DFT results

When monoclinic Cu₄PbSiS₄Se₂ (No. 8) (under biaxial strain of -3.6% in the (001) plane, other dimensions fixed) is calculated with r2SCAN, the density of electronic states g(E) within roughly 0.4 eV on either side of the Fermi level is 0.267 states/eV per atom, the strain energy is 27.21 meV atom⁻¹ and the average of the two in-plane principal stresses (tension taken as positive) is -6.518 GPa.
We ran HSE06 on trigonal GaAlAs₂ (No. 156) and found that its conduction-band effective mass is 0.13 mₑ.
When monoclinic Y₆ScInN₈ (No. 10) (under uniaxial strain of -0.8% in the [100] direction) is calculated with GW (G0W0@PBEsol), the theoretical Eg is 1.13 eV.
We ran PBEsol on tetragonal CoPt₄Cu₃ (No. 139) and found that its shear sound speed (polycrystalline) is 2.214 km s⁻¹ and its Debye temperature ΘD from the average sound velocity is 313.3 K.
We ran HSE06 on orthorhombic IrCoRhAl₄ (No. 38) (-1% (001) biaxial strain) and found that its V/N is 13.8 Å3/atom.
We ran LDA on TaZrCN (R-3m) and found that its density of electronic states g(E) within roughly 0.2 eV on either side of the Fermi level is 0.298 states/eV per atom.
When orthorhombic Sc₂MnTeO₈ (No. 65) (spins antiparallel between neighbouring (110) planes) is calculated with r2SCAN, the threshold energy for strong absorption (10 per micrometer) is 2.898 eV, the reflectance R at λ = 589 nm is 19.76 %, the refractive index at 589 nm is 2.589, the absorption index k at 589 nm is 0.156, the refractive index at 193 nm is 2.129 and the absorption index k at 193 nm is 1.141.
When rhombohedral Cd₂Zn₃S₃Te₂ (No. 160) is calculated with PBEsol, the conduction-band effective mass is 0.10 mₑ.
We ran evGW0@r²SCAN on monoclinic GaAl₄BP₆ (No. 8) (under uniaxial strain of +3% in the [010] direction) and found that its theoretical smallest direct gap is 1.947 eV.
We ran r²SCAN+rVV10 on monoclinic Pt₁₀CuNi (No. 10) and found that its total magnetic moment per atom is 0.17 μ_B/atom.
We ran r²SCAN+D3(BJ) on trigonal Nb₂VSe₄Te₂ (No. 156) and found that its density of electronic states g(E) within roughly 0.2 eV on either side of the Fermi level is 0.737 states/eV per atom, its spin polarization around the Fermi energy is -3.22 % and its highest spin moment of any atom is 1.225 Bohr magnetons.
We ran r²SCAN+D3(BJ) on tetragonal F (fluorine) (No. 87) (at 2 GPa) and found that its conduction-band effective mass is 2.67 mₑ.
When rhombohedral BaLi₄As₂ (No. 166) (fixed BaLi₄Sb₂ cell) is calculated with r2SCAN, the conduction-band effective mass is 0.46 mₑ.
We ran r²SCAN+rVV10 on tetragonal CO₂ (carbon dioxide) (No. 136) (at 4 GPa) (remark: without LO-TO splitting) and found that its highest optical phonon frequency at Γ is 2374 cm^-1. When CO2 (alpha-CO2 (cubic), Pa-3) is measured, the highest zone-centre phonon is 2344 cm⁻¹ (film, 65 K, infrared transmission spectroscopy).
We ran HISS on MnB2GeO6 (R-3) (spins ferromagnetic) and found that its V/N is 9.1 Å3/atom.
We ran MACE-MPA-0 (machine-learned potential) on monoclinic H₄CoO₂Br₂ (No. 12) (remark: doubtful: the cells may differ in a second way, such as a distortion that only some of them made, so their differences needn't come from the stated change) and found that its V/N is 16.0 Å3/atom.